First-principles data

[PET-OMat-S (machine-learned potential)] trigonal BaMgPd₂Zn₂ in P-3m1, #164, +0.5% biaxial strain in the (11-20) plane: volume = 22.2 Å3/atom
[DFT-PBEsol] Ca2MgO3 in P-3m1: min. optical phonon freq. at Γ (imag. as negative) = 162.4 1/cm, ⟨ε_∞⟩ = 3.770, n_∞ (orientational average) = 1.942, double refraction (n_e − n_o) = -0.003
[MS1] A15 Nb₃Pt in Pm-3n, #223: heat of formation = -0.49 eV per atom
[GW (G0W0 from PBEsol)] hexagonal AsLiSr in P-6m2, #187: calculated band gap E_g = 1.17 eV
[DFT-PBEsol] orthorhombic antimony(III) selenide (Sb₂Se₃) in Fdd2, #43 (remark: without LO-TO splitting): ω_max(Γ) = 202 1/cm [measured: Sb2Se3 (Pnma): highest zone-centre phonon 213 cm⁻¹ (at 300 K, by Raman spectroscopy, on a single crystal)]
[DFT-r2SCAN] orthorhombic GeMg₂O₄Zn in Pmm2, #25: volumetric mass density = 4.664 g/cc, mean distance to the closest neighbouring atom = 2.027 angstrom, lattice parameter a = 4.145 angstrom, unit-cell parameter b = 6.589 angstrom, cell length c = 3.267 angstrom, avg. NN distance at the Ge site (4 neighbors) = 2.110 angstrom
[DFT (LDA)] rhombohedral GaO₃Sc in R32, #155: volume = 10.4 Å3/atom
[WC] Ba2LaNbO6 in C2/m: volume = 16.0 Å3/atom [measured: volume 15.61 Å³/atom (300 K, diffraction)]
[DFT-PBEsol] cubic Mo₂NbV in Fm-3m, #225: calculated band gap E_g = 0.00 eV
[DFT (LDA)] tetragonal yttrium disilicide, +3% uniaxial strain along [100]: calculated band gap E_g = 0.00 eV [measured: unstrained YSi2 (phase not stated): band gap 0 eV (metallic, no gap)]
[rVV10] monoclinic AsFeS₄ in C2/m, #12 (remark: not the ground state): volume = 18.9 Å3/atom
[DFT-r2SCAN] Li2CaBr4 in C2/m: volume = 28.7 Å3/atom
[DFT-HSE06] monoclinic Al₄As₂InSb₃ in Cm, #8, +2% uniaxial strain along [010], other dimensions held: calculated minimum vertical band gap = 1.529 eV, strain-induced change in total energy = 3.694 meV per atom, axial stress under uniaxial loading (tensile positive) = 2.114 GPa
[DFT (LDA)] orthorhombic AsGa₂In₂P₃ in Fmm2, #42: calculated band gap E_g = 0.63 eV
[PET-OMat-S (machine-learned potential)] hexagonal AlPtZn₂ in P6₃/mmc, #194: volume = 15.9 Å3/atom
[r²SCAN+D3(BJ)-ATM] tetragonal BaLa₃Pd in I4mm, #107: heat of formation = -0.12 eV per atom
[DFT-r2SCAN] cubic AlFrO₂ in Fd-3m, #227: K_0 = 102 GPa
[DFT-r2SCAN] Ba2PdCu in R3m (remark: without LO-TO splitting): ω_max(Γ) = 153 1/cm
[DFT-r2SCAN] cristobalite-type germanium oxide in P4₁2₁2, #92: ⟨ε_∞⟩ = 2.776, n_∞ (orientational average) = 1.666, double refraction (n_e − n_o) = -0.005 [measured: GeO2 (P42/mnm): electronic permittivity 4.1 (in the basal plane); GeO2 (hexagonal, P3121): size of the birefringence 0.04; GeO2 (quartz, P3121): refractive index 1.735]
[DFT-HSE06] orthorhombic Al₃Mo₃Nb₂TaTi₃ in Cmm2, #35: polycrystalline transverse sound velocity = 3.430 km/s, θ_D from the mean sound velocity = 448.8 K
[HSE06+D3(BJ)] Hg3GeO4 in P1: min. optical phonon freq. at Γ (imag. as negative) = 43.73 1/cm
[DFT-HSE06] HgZn4SSe4 in R3m, -1% biaxial strain in the (10-10) plane (remark: without LO-TO splitting): ω_max(Γ) = 320 1/cm
[DFT-HSE06] CsYTeSe in R3m, on the lattice of CsAcTeSe: calculated minimum vertical band gap = 2.847 eV
[DFT-r2SCAN] Mg2ZnO3 in P3m1, at 3 GPa: direction-averaged lattice contribution to the thermal conductivity at 300 K = 34.25 W/(m·K), lattice thermal conductivity perpendicular to the c axis at 300 K = 42.94 W/(m·K), c-axis κ_lat at 300 K = 16.88 W/(m·K), mean κ_lat of the monoisotopic crystal at T = 300 K = 37.09 W/(m·K)